Q: What does HSEsol give for Ba<sub>2</sub>LaNbO<sub>6</sub> [C2/m, monoclinic]?
A: The calculated minimum direct energy gap is 4.666 eV.

Q: What does DFT (r2SCAN) give for LuAlO3 [Imma]?
A: The formation enthalpy is -3.61 eV/atom.

Task: estimate the rev-vdW-DF2 result for CdCl2-type NiCl<sub>2</sub> (under 3 GPa).
Answer: cell parameter a 3.401 Å, lattice constant c 16.17 Å, density ρ 3.985 g/cc and nearest-neighbor distance averaged over all atoms 2.361 Å
Experimentally, NiCl2 (R-3m) at ambient pressure has a = 3.465, c = 17.304 Å (single crystal, single-crystal X-ray diffraction) and a density of 3.544 g/cm³.

Task: estimate the MS2 result for Ca2CuO2Cl2 [I4/mmm] (-1% biaxial strain in the (001) plane).
Answer: calculated band gap 0.00 eV
In the lab, unstrained Ca2CuO2Cl2 (I4/mmm) shows an optical gap of 2.04 eV (charge-transfer peak in steady-state reflectivity at room temperature).

Task: estimate the revPBE result for FeZnO2 [C2/m] (remark: not the ground state).
Answer: highest spin moment of any atom 3.598 Bohr magnetons

Task: estimate the DFT (r2SCAN) result for rock-salt ZnO [Fm-3m] (+1.5% shear strain between [110] and [001]).
Answer: calculated minimum direct energy gap 2.964 eV
Experiment gives unstrained ZnO (P63mc) a band gap of 3.4 eV (298 K).

Task: estimate the PET-MAD-S 1.6 (machine-learned potential) result for NaScBi<sub>2</sub>Sb<sub>2</sub> [Amm2, orthorhombic].
Answer: G<sub>VRH</sub> 9.80 GPa and VRH-averaged elastic modulus E 26.77 GPa

Task: estimate the DFT (LDA) result for Al<sub>2</sub>O<sub>2</sub>Se [I4/mmm, tetragonal].
Answer: lowest ω<sub>opt</sub>(Γ) (< 0 if imaginary) -95.03 cm^-1

Task: estimate the DFT-PBE result for Ag<sub>2</sub>CdSn [P3m1, trigonal].
Answer: compression modulus 64 GPa

Q: What does DFT-PBEsol give for CuScW<sub>2</sub>O<sub>8</sub> [P2, monoclinic]?
A: The cell volume per atom is 11.3 Å³/atom.

Q: What does PW91 give for Cu3Au-type Ni<sub>3</sub>Mn?
A: The cell volume per atom is 11.3 Å³/atom.
When it is measured, the volume is 11.60 Å³/atom (diffraction).

Task: estimate the SevenNet-l3i5 (machine-learned potential) result for Mg<sub>4</sub>ZnO<sub>5</sub> [R-3m, rhombohedral].
Answer: G<sub>VRH</sub> 85.68 GPa, VRH-averaged elastic modulus E 214.8 GPa, elastic stiffness coefficient c<sub>11</sub> 276.8 GPa, elastic stiffness coefficient c<sub>12</sub> 86.08 GPa, elastic stiffness coefficient c<sub>13</sub> 73.67 GPa and elastic stiffness coefficient c<sub>33</sub> 285.8 GPa